| crystal | space group | system | functional | remark | result | experiment |
|---|---|---|---|---|---|---|
| Hf₂IrAgSn₂ | R3m, #160 | - | SCAN | doubtful: it includes the strain energy of another functional's geometry | formation enthalpy -0.65 eV/atom | - |
| L12 Fe₃Pd | Pm-3m, #221 | - | revPBE | - | volume 13.3 Å^3/atom | volume 13.91 Å³/atom (diffraction) |
| BeMgO2 | P3m1 | - | AM05 | - | effective mass of electrons 0.40 m₀ | - |
| rock-salt barium monosulfide | Fm-3m, #225 | [110] axis strained uniaxially by -1% | DFT (PBEsol) | - | crystal density 4.414 g/cm3; nearest-neighbor distance averaged over all atoms 3.167 Å; smallest first-neighbour distance of sulfur 3.167 Å; distance from sulfur to the furthest atom in its first coordination sphere 3.177 Å; average Poisson strain 0.299 % | unstrained BaS (cubic, Fm-3m): density 4.25 g/cm³ (298 K) |
| TaMoN₂ | P3m1, #156 | [0001] axis strained uniaxially by -1% | PET-OMAD-S (machine-learned potential) | - | volume 10.2 Å^3/atom | - |
| ordered CaCl₀.₄Br₁.₆ | P4/n, #85 | - | DFT (PBE) | - | volume 28.6 Å^3/atom | - |
| SnHf₃O₄H₆ | Fm-3m, #225 | at a pressure of 12 GPa | DFT (PBEsol) | - | volume 9.5 Å^3/atom | - |
| Mg3Zn3S5Se | P3m1 | -0.75% uniaxial strain along [11-20] | DFT (PBE) | - | directional harmonic mean hole mass ⟨1/m_h*⟩⁻¹ 0.457 m₀; strain energy 0.299 meV/atom; σ_uniaxial (tensile > 0) -0.527 GPa | - |
| YSc₂GaN₄ | P4/mmm, #123 | (001) in-plane biaxial strain of +0.75% | PET-MAD-S 1.6 (machine-learned potential) | - | strain energy 1.318 meV/atom; half-trace of the in-plane stress tensor (compression negative) 2.314 GPa | - |
| alpha-MnTe | P63/mmc | - | DFT (PBE) | not the ground state | average DOS within approximately ±0.2 eV of the Fermi level 0.661 states/eV per atom; mean Fermi speed 3.884 10⁵ m/s; near-E_F spin polarization -1.06 %; largest single-site spin moment (m_max) 3.807 μ_B | ordered moment 5 μB (NiAs type, for Mn) |
| ScNi6AsP3 | P-6m2 | +1.2% uniaxial strain along [0001] | WC | - | volume 12.3 Å^3/atom | - |
| LiNaO | P4/nmm, #129 | (001) in-plane biaxial strain of -0.8% | PBE+D3(BJ) | - | volume 9.8 Å^3/atom | - |
| AgGaSSe | P-6m2, #187 | - | r²SCAN+D4+SOC | - | volume 24.4 Å^3/atom | - |
| AlMo | Cmmm, #65 | - | DFT (PBEsol) | doubtful: it includes the strain energy of another functional's geometry | formation enthalpy -0.11 eV/atom | - |
| Sb₂Si₂O₇ | Fd-3m, #227 | - | DFT (PBEsol) | - | volume 10.5 Å^3/atom | - |
| rock-salt TiN | Fm-3m | +1% uniaxial strain along [001] | PET-OMat-S (machine-learned potential) | - | volume 9.7 Å^3/atom | unstrained TiN (Fm-3m): volume 9.51 Å³/atom (diffraction) |
| K2Mn3ZrF12 | R-3m | - | PBE+U | - | largest single-site spin moment (m_max) 4.670 μ_B | - |
| InAlO₃ | R3c, #161 | (0001) in-plane biaxial strain of +1% | HSE06@PBE | - | theoretical E_g^dir 3.926 eV | - |
| Mn₂FePt₉ | P4/mmm, #123 | - | WC | - | theoretical E_g 0.00 eV | - |
| La2AuCoSb4 | P-4m2 | +1.5% biaxial strain in the (001) plane | DFT-LDA | - | average DOS within approximately ±0.2 eV of the Fermi level 0.773 states/eV per atom; near-E_F spin polarization -40.32 %; largest single-site spin moment (m_max) 1.185 μ_B; strain energy 3.190 meV/atom; half-trace of the in-plane stress tensor (compression negative) 1.302 GPa | - |
| ordered Hg₀.₅Zn₀.₅Se | P-3m1, #164 | - | PET-OMAD-S+D3(BJ) (machine-learned potential) | - | bulk elastic modulus 34 GPa | - |
| manganese monoselenide (MnSe) | I-4m2, #119 | - | DFT (PBE) | - | crystal density 4.543 g/cm3; nearest-neighbor distance averaged over all atoms 2.515 Å; unit-cell parameter a 4.142 Å; unit-cell parameter c 5.704 Å; mean distance d_avg of the 4 nearest atoms from the Se site 2.515 Å | MnSe (Fm-3m): density 5.55 g/cm³ (288 K) |
| OsFe₂Pt | P4/mmm, #123 | - | AM05 | - | magnetic moment per atom 0.00 Bohr magnetons per atom | - |
| LiZnPSe4 | I-4 | on the lattice of LiZnPS4 | PET-MAD-S 1.6 (machine-learned potential) | - | frequency of the lowest Γ-point optical mode (negative values denote imaginary frequencies) 64.41 1/cm | - |
| zinc-blende gallium monoarsenide | - | (001) in-plane biaxial strain of -2.4% | GLLB-SC | - | directional harmonic mean hole mass ⟨1/m_h*⟩⁻¹ 0.085 m₀ | unstrained GaAs (F-43m): hole mass 0.45 m_e (300 K) |
| CuBiH₄ | Cmmm, #65 | at a pressure of 4 GPa | r²SCAN+D3(BJ)-ATM | doubtful: it relaxed to a cell whose proportions differ from the given one's by over 8% | average DOS within approximately ±0.2 eV of the Fermi level 0.192 states/eV per atom | - |
| RuCoPtNi | P4mm | - | DFT (PBEsol) | doubtful | magnetic moment per atom 0.28 Bohr magnetons per atom | - |
| W2MoSi6 | C2/m | +1% biaxial strain in the (010) plane | WC | - | average DOS within approximately ±0.2 eV of the Fermi level 0.093 states/eV per atom | - |
| GeSi₂O₆ | C222, #21 | [100] axis strained uniaxially by +1.6% | MACE-MPA-0 (machine-learned potential) | - | volume 14.9 Å^3/atom | - |
| Li2NiIn | F-43m | - | PW91 | without LO-TO splitting | top zone-centre optical mode 418 1/cm | - |
| lead monoselenide (PbSe) | Cmcm, #63 | [100] axis strained uniaxially by +1.2% | GFN1-xTB (tight binding) | doubtful: it relaxed to a cell whose proportions differ from the given one's by over 8% | volume 26.0 Å^3/atom | unstrained PbSe (Fm-3m): volume 28.67 Å³/atom (298 K, diffraction) |
| cubic perovskite lithium metaniobate | - | - | GW (G₀W₀@LDA) | - | theoretical E_g 2.78 eV | LiNbO3 (ferroelectric, R3c): optical gap 3.78 eV (direct, optical absorption) |